Computed values

crystal, symmetry, system, expt., method, remark, result
C5Ge4Si3, P3m1, -, -, OFR2, doubtful: it includes the strain energy of another functional's geometry, ΔHf 0.58 eV atom⁻¹
Mo3V, Cmcm, -, -, MVS, -, electronic density of states near the Fermi level (within about 0.2 eV) 0.526 states/eV per atom
CaIn2Ge2, P-3m1, -, -, PET-OMAD-S (machine-learned potential), -, volume 24.5 Å³/atom
BeHgMg2Se4, R3m, on the lattice of BeHgMg2S4, -, r²SCAN+D4, -, mean electronic dielectric constant ε∞ 5.679; mean long-wavelength refractive index 2.383
LiNbO3-type zinc tin trioxide, -, +3% biaxial strain in the (11-20) plane, unstrained ZnSnO3 (R3c): band gap 3.4 eV, Hartree-Fock, -, calculated bandgap 11.71 eV
LiZrPtGa, F-43m, +4.5% biaxial strain in the (001) plane, -, PET-MAD-S 1.6 (machine-learned potential), -, strain energy 20.89 meV/atom; average of the two in-plane principal stresses (tension taken as positive) 5.167 GPa
RhGa2, I4/mcm, -, -, HISS, doubtful; without LO-TO splitting, top zone-centre optical mode 258 cm^-1
tetragonal thallium indium telluride, -, at 1.5 GPa, -, r²SCAN, -, relative volume change -5.511 %
Sr2HfS4, Pbam, -, -, r²SCAN, -, volume 25.0 Å³/atom
IrAl, Pm, on the lattice of AgAl, -, r²SCAN+SOC, "doubtful: the average over energy may be far from the value at the Fermi level itself, and can even change the other way", electronic density of states near the Fermi level (within about 0.2 eV) 0.388 states/eV per atom
LiCu2BiS4, I-42m, +0.75% biaxial strain in the (001) plane, -, MS1, -, electronic density of states near the Fermi level (within about 0.2 eV) 0.379 states/eV per atom
Ni2CuAl, Pmmm, -, "Ni2CuAl (alloy, Pm-3m): formation enthalpy -155.6 kJ/mol, or -0.4032 eV/atom (high-temperature direct reaction calorimetry)", r²SCAN, -, ΔHf -0.36 eV atom⁻¹